Calculated properties

According to HSE06, Rb4ClBr3 (Pm-3m) (+2.4% [110] uniaxial strain) (remark: without LO-TO splitting) has a top zone-centre optical mode of 92 cm^-1. According to r2SCAN, Ta5Nb3AlGaGe2 (P1) has a mean atomic volume of 16.9 Å³ per atom. At the GAM level, Li3TaO4 (lithium tantalum oxide) (I-42m) (keeping the Li3VO4 lattice) shows a theoretical direct gap E_g,dir of 5.960 eV. As measured, unstrained Li3TaO4 (alloy, Fm-3m) has a smallest direct gap of 4.95 eV (diffuse reflectance). At the r2SCAN level, TlGa3Al2P6 (thallium gallium aluminum phosphide) (P3m1) shows a theoretical band gap E_g of 0.90 eV. According to r2SCAN+SOC, Ca2Y6Ga3Si (I4mm) has a D(E) averaged from about 0.4 eV below to about 0.4 eV above E_F of 0.777 states/eV per atom. According to PBE0, pyrite-type RuS2 (Pa-3) has a theoretical band gap E_g of 2.54 eV. Measurements on it find a band gap of 1.3 eV (pyrite, indirect, approximate, optical absorption). According to HSE06, the Ru-Al compound Ru2Al (P-3m1) (remark: not the ground state) has a theoretical band gap E_g of 0.00 eV. According to HSE06, KAgTe (potassium silver telluride) (P4/nmm) has a mean atomic volume of 31.0 Å³ per atom.